Calculated properties

Compound & Space group & Case & Functional & Remark & Result & expt. \\
\hline
InP (indium monophosphide) & - & (100) slab, about 14 Å thick & HISS & - & calculated smallest direct gap 2.175 eV & - \\
Tl$_3$Cs$_2$Cl$_5$ & C2/m & - & HSEsol & - & calculated smallest direct gap 3.887 eV & - \\
12H-cadmium diiodide & P-3m1 & two-dimensional (2D) nanosheet, 3 layers & rev-vdW-DF2 & - & calculated smallest direct gap 2.307 eV & CdI2 (P63mc): smallest direct gap 3.8 eV (at an unstated temperature, by optical reflectivity, on a single crystal) \\
CaPb4S5 & Immm & (001) surface, 10.4 Å film & SG4 & - & calculated smallest direct gap 0.708 eV & - \\
Sn6SSe5 & C2/m & (010) surface, 12.6 Å film & DFT-PBEsol & - & calculated smallest direct gap 0.434 eV & - \\
ScY$_3$C$_2$Se$_2$(11-20) surface & P3m1 & 3.7 Å film & hybrid DFT (HSE06) & - & calculated smallest direct gap 1.884 eV & - \\
InZnAgTe$_3$(010) surface & Cm & 4.5 Å film & DFT (r2SCAN) & - & calculated smallest direct gap 1.762 eV & - \\
RbHgF2Br & P21/m & (110) surface, 15.6 Å film & DFT-PBEsol & - & calculated smallest direct gap 2.509 eV & - \\
CsH (caesium hydride) & P6$_3$/mmc & (10-10) surface, 14.9 Å film & DFT (r2SCAN) & doubtful & calculated smallest direct gap 2.106 eV & CsH (Fm-3m): band gap 4.4 eV (at zero pressure) \\
ordered CdS$_{0.8}$Se$_{0.2}$ & R-3m & - & hybrid DFT (HSE06) & - & calculated smallest direct gap 1.168 eV & - \\
Pb2CdSTe2 & P-3m1 & (11-20) surface, 13.0 Å film & DFT (r2SCAN) & doubtful: the cells may differ in a second way, such as a distortion that only some of them made, so their differences needn't come from the stated change & calculated smallest direct gap 1.462 eV & - \\
TlCs$_2$As(010) surface & Amm2 & 5.6 Å film & HSE12 & - & calculated smallest direct gap 1.014 eV & - \\
NaGeBiTe$_3$(11-20) surface & P3m1 & 8.6 Å film & hybrid DFT (HSE06) & - & calculated smallest direct gap 1.633 eV & - \\
Zn$_2$CdSSe$_2$(100) surface & I-4m2 & 6.0 Å film & hybrid DFT (HSE06) & - & calculated smallest direct gap 2.563 eV & - \\
Zr2Pt2GaSb & I-42d & - & hybrid DFT (HSE06) & - & calculated smallest direct gap 1.414 eV; hole mass (harmonic mean over directions) 0.510 m_e & - \\
GeSSe & Pmm2 & - & r2SCAN+rVV10 & - & calculated smallest direct gap 0.407 eV & - \\
ZnCdMgS$_3$ & P6$_3$mc & - & EV93 & - & calculated smallest direct gap 2.433 eV & - \\
Cr$_2$Ta$_2$O$_{11}$ & R-3m & - & HSE06+D3 & - & calculated smallest direct gap 3.202 eV; hole mass (harmonic mean over directions) 2.015 m_e & - \\
TiCsSeS$_2$(100) surface & P-1 & 16.1 Å film & HSEsol+SOC & - & calculated smallest direct gap 1.844 eV & - \\
Bi$_2$BaO$_4$ & R-3m & two-dimensional (2D) nanosheet, 1 layer & HSE06+D3 & - & calculated smallest direct gap 4.327 eV & - \\
Cd$_3$S$_2$Te(11-20) surface & P3m1 & 4.3 Å film & HISS+SOC & - & calculated smallest direct gap 3.255 eV & - \\
SnGeO$_3$ & R-3 & two-dimensional (2D) nanosheet, 2 layers & hybrid DFT (HSE06) & - & calculated smallest direct gap 4.026 eV & - \\
SnPb$_2$SSe$_2$(010) surface & Imm2 & 12.0 Å film & HSEsol & - & calculated smallest direct gap 1.458 eV & - \\
AuSrP(010) surface & Cmc2$_1$ & 11.5 Å film & HSE12s & - & calculated smallest direct gap 0.476 eV & - \\
SrBaSi(110) surface & F-43m & 5.5 Å film & N12-SX & - & calculated smallest direct gap 0.789 eV & - \\
CaZnAs & C2/m & (010) surface, 10.5 Å film & HSE12s & - & calculated smallest direct gap 1.016 eV & - \\
ZnYPS & R-3m & two-dimensional (2D) nanosheet, 2 layers & r2SCAN+D3(BJ) & - & calculated smallest direct gap 1.480 eV & - \\
CuScBaSe$_3$(010) surface & P2$_1$/m & 8.0 Å film & HSEsol & - & calculated smallest direct gap 2.595 eV & - \\
Al$_2$Ga$_4$AsSb$_5$(100) surface & C2 & 6.4 Å film & HSE12s & - & calculated smallest direct gap 0.572 eV & - \\
BiScSb$_2$Se$_6$ & Cm & - & r2SCAN+D3(BJ) & - & calculated smallest direct gap 1.007 eV & - \\
AlGaBAs$_3$(010) surface & Cm & 3.8 Å film & sX-LDA & - & calculated smallest direct gap 2.214 eV & - \\
SnHfGe$_2$O$_8$(100) surface & Imm2 & 9.8 Å film & hybrid DFT (HSE06) & - & calculated smallest direct gap 2.756 eV & - \\